Computed values

Bi2S2Te (space group Cm) was studied in HSE06+D3, where its volume per atom equals 28.8 Å³/atom.

Hf2ZrV2Se10 (space group C2/m) was studied in rVV10, where its volume per atom equals 23.9 Å³/atom.

Within hybrid DFT (HSE06), LaPt2Ni3 (space group P6/mmm) (remark: doubtful) is found to have a volume per atom of 16.7 Å³/atom.

Within PET-MAD-S 1.6 (machine-learned potential), AgCu9 (space group C2/m) is found to have a volume per atom of 12.1 Å³/atom.

Within r2SCAN+rVV10, CaNiGa2 (space group Cmcm) is found to have a volume per atom of 17.7 Å³/atom. Measurements on CaNiGa2 (Cmcm) find a volume of 18.29 Å³/atom (293 K, diffraction).

MnPdAu4Ni6 (space group Pmm2) was studied in MACE-MPA-0 (machine-learned potential), where its volume per atom equals 14.1 Å³/atom.

ordered Cd0.25Zn0.75O (space group I-42m) was studied in DFT (r2SCAN), where its volume per atom equals 12.8 Å³/atom.

LaGa3Al4O12 (space group Cm) was studied in MACE-MPA-0+D3(BJ) (machine-learned potential), where its volume per atom equals 11.6 Å³/atom.

Within MACE-MPA-0 (machine-learned potential), Nb4ZnC2P (space group Amm2) is found to have a volume per atom of 14.4 Å³/atom.

Within DFT (r2SCAN), SrMg2Y (space group P4/mmm) is found to have a volume per atom of 32.0 Å³/atom.

Within DFT (r2SCAN), Co4IrAl5 (space group C2/m) is found to have a volume per atom of 11.8 Å³/atom.

BaGdS2 (space group C2/m) was studied in DFT (PBEsol), where its volume per atom equals 25.5 Å³/atom.

Within DFT (PBEsol), RbCeSe2 (space group R-3m) is found to have a volume per atom of 31.8 Å³/atom. In experiments on it, the volume is 32.86 Å³/atom (153 K, diffraction).

Within PET-MAD-S 1.6 (machine-learned potential), GaSb (space group R-3m) is found to have a volume per atom of 29.1 Å³/atom.

Within DFT (PBEsol), Hg6Zn5CdSe4Te8 (space group Fmm2) is found to have a volume per atom of 29.6 Å³/atom.

Within DFT (r2SCAN), Ruddlesden-Popper Sr2TiO4 is found to have a volume per atom of 13.6 Å³/atom. When Sr2TiO4 (I4/mmm) is measured, the volume is 13.58 Å³/atom (diffraction).

Sn2PbP2Se6 (space group P-3) was studied in PET-OMAD-S (machine-learned potential), where its volume per atom equals 26.8 Å³/atom.

Pb3Sn3Te2Se4 (space group Cm) was studied in MACE-MPA-0 (machine-learned potential), where its volume per atom equals 31.1 Å³/atom.

IrRuRh3Pt2 (space group Cm) was studied in HSE12s, where its volume per atom equals 13.8 Å³/atom.

Within DFT (PBEsol), ordered Cs2Te2.5Se0.5 (space group Cm) is found to have a volume per atom of 42.0 Å³/atom.

Within DFT-LDA, V2ZnHg3Ga2 (space group Fmmm) is found to have a volume per atom of 15.8 Å³/atom.

Ti2NbCo (space group Cmmm) was studied in DFT (r2SCAN), where its volume per atom equals 15.2 Å³/atom.

CuAg3Hg2Sn2S4Se4 (space group P1) was studied in GAM, where its volume per atom equals 28.0 Å³/atom.

Within DFT (PBEsol), Nb2CSb (space group R-3m) is found to have a volume per atom of 15.7 Å³/atom.